Simulation summary

formula, space group, case, functional, remark, result, observed
LuGa₃, -, "(111) film, thickness of about 10 Å, with substitution of the outermost Ga by Tl", PBEsol, -, density of states N(E) averaged over approximately E_F ± 0.2 eV 0.468 states/eV per atom, -
B2NAs, C2/m, "(010) surface, 4.0 Å film", LDA, -, electron work function 4.89 eV, -
SnCrTe₃, -, sheet, PW91, -, net magnetic moment μ 0.60 μB per atom, -
NiPtPdAu, Cm, -, PBE, -, maximum local spin moment 0.786 Bohr magnetons, -
ordered Sn₀.₅Si₀.₅O₂, P321, -, PBEsol, -, atomic volume 19.7 A^3/atom, -
LiBiO2, Pmm2, "neutral O vacancy (next to 2 Li), under +4.5% of biaxial strain in the (100) plane (on the ordered crystal's own axes), 32-atom cell", PBE+D3(BJ), -, maximum host-atom displacement 0.307 Å, -
Ge2SbAlTe5, P3m1, "Bi substituting for Te (next to 6 Ge), 1 in 20", rev-vdW-DF2, -, energy of substitution 0.96 eV, -
ZrSi2, Fddd, "Ga substituting for Si, 1 in 24", PBE, -, energy of substitution 0.46 eV, -
TaRuN, P4/nmm, -, PBE, -, enthalpy of formation -0.57 eV per atom, -
WP₂ (tungsten diphosphide), C2/m, -, rev-vdW-DF2, -, atomic volume 14.9 A^3/atom, volume = 14.60 Å³/atom (diffraction)
aktashite (Cu₆Hg₃As₄S₁₂), -, "neutral point defect As(S) (site 4 of 4), supercell size: 25 atoms", LDA, doubtful, total spin moment m_s of the cell 0.151 Bohr magnetons; maximum local spin moment 0.039 Bohr magnetons, -
PtCuAl₄, R3̄m, -, optB88-vdW, -, density of states N(E) averaged over approximately E_F ± 0.2 eV 0.347 states/eV per atom, -
Sb3Al2GaP2As4, Cm, -, HSE06+D3(BJ), doubtful: it includes the strain energy of another functional's geometry, mixing energy relative to Sb₃Ga₃P₂As₄ and Sb₃Al₃P₂As₄ in the Cm structure 2.388 meV atom⁻¹, -
Fe2CoNi, Pmmm, "(110) surface, 8.2 Å film", PBE, -, surface formation energy 2.12 J/m^2, -
NaCrS₂ (sodium thiochromite), R3̄m, "ε_biaxial = -3%, strain plane (0001)", r2SCAN+rVV10, -, maximum local spin moment 2.990 Bohr magnetons, "unstrained NaCrS2 (O3-type layered, rhombohedral, R-3m): ordered moment = 3 μB (for Cr, quoted experimental value)"
Pb₂CaWO₆, I4/m, -, r2SCAN, -, direction-averaged hole mass m_h (harmonic mean) 0.772 m₀, -
CsRb₃Cl₂Br₂, I4/mmm, -, PET-OMAD-S (machine-learned potential), -, polycrystalline shear modulus in the Voigt-Reuss-Hill approximation 7.11 GPa; Hill Young's modulus E_H 18.28 GPa; highest zone-center phonon frequency of the computed cell 116.9 1/cm; mixing energy relative to Cs₂ClBr and Rb₂ClBr in the P4/mmm structure 2.779 meV atom⁻¹; ν_VRH 0.285; polycrystalline longitudinal sound velocity 2.688 km/s, -
TiSnS₃Se, P3m1, "point defect As(Se), site fraction 1/4", LDA, doubtful: it includes the strain energy of another functional's geometry, energy of substitution 1.53 eV, -
isoferroplatinum (Pt₃Fe), -, "(111) face, thickness t = 6.7 Å", r2SCAN, not the ground state; doubtful: it includes the strain energy of another functional's geometry, surface formation energy 1.74 J/m^2, -
GaAl2P2N, Imm2, -, PET-OMAD-S (machine-learned potential), -, atomic volume 16.7 A^3/atom, -
IrPdGe₂, Pmc2₁, "(010) face, thickness t = 12.4 Å", PBEsol, -, density of states N(E) averaged over approximately E_F ± 0.2 eV 0.226 states/eV per atom, -
MgCdZn₂O₄, P3m1, "neutral point defect V(O) (next to 1 Cd and 3 Zn), 32-atom cell, μ_i = μ_i(pure element)", revPBE, doubtful: it includes the strain energy of another functional's geometry, E_form 3.26 eV, -
ordered SnS₀.₅Se₁.₅, P2₁/m, "sheet, number of layers: 1", PBE0@PBE, doubtful, ionization potential 7.03 eV, -
Mn₂NiO₃, P3̄m1, "(101̄0) face, thickness t = 8.0 Å", PBE, doubtful: it includes the strain energy of another functional's geometry, surface formation energy 0.52 J/m^2, -